DFT results

monoclinic chromium trichloride by PBE+U → theoretical band-gap energy 2.25 eV [measured: optical gap 3.1 eV (monoclinic layered, optical transmission)]
orthorhombic CaZrO3 (Pnma) by vdW-DF2 → theoretical band-gap energy 3.97 eV
Lu5In3 (P6_3/mcm, No. 193) by vdW-DF3-opt2 → average volume per atom 26.4 Å3/atom
α-tungsten monoboride (I4_1/amd, No. 141) by HSE06, corrected for spin-orbit coupling → formation energy -0.37 eV atom⁻¹ [measured: formation enthalpy -63 kJ/mol (α, tetragonal Bg α-MoB-type, 298 K)]
B20 chromium monosilicide by HSE06+D3 → net magnetic moment μ 0.26 μB/atom
ReCl3 (R-3m) by revPBE+D3 → average volume per atom 25.0 Å3/atom [measured: volume 26.13 Å³/atom (diffraction)]
stibnite antimony sulfide by PBE+D3 → ε_inf 14.8 [measured: electronic permittivity 9.5 (along c, 320 K, infrared reflectance)]
RbCu2VS4 (Ama2, No. 40) by BLYP → average volume per atom 26.0 Å3/atom [measured: volume 22.71 Å³/atom (293 K, diffraction)]
K2Si2O5 (Cc) by r2SCANh → average volume per atom 15.3 Å3/atom [measured: volume 15.15 Å³/atom (150 K, diffraction)]
LaPdBi (F-43m, No. 216) by GGA-PBEsol → shear modulus (isotropic average) 36.4 GPa, Young's modulus (isotropic average) 94.9 GPa, Poisson's ratio of a randomly oriented polycrystal 0.303, C11 142 GPa, C12 49.6 GPa, C13 49.6 GPa [measured: Young's modulus 83 GPa (half-Heusler, polycrystal, PEM)]
akimotoite (magnesium metasilicate) (R-3, No. 148) by vdW-DF-cx → C33 344 GPa, C44 102 GPa, C66 144 GPa [measured: C33 382 GPa (ilmenite structure, 298 K), C44 106 GPa (ilmenite, single crystal), C66 152 GPa (ilmenite, single crystal)]
BaAg2SnS4 (I222, No. 23) by BLYP → average volume per atom 28.6 Å3/atom [measured: volume 24.78 Å³/atom (diffraction)]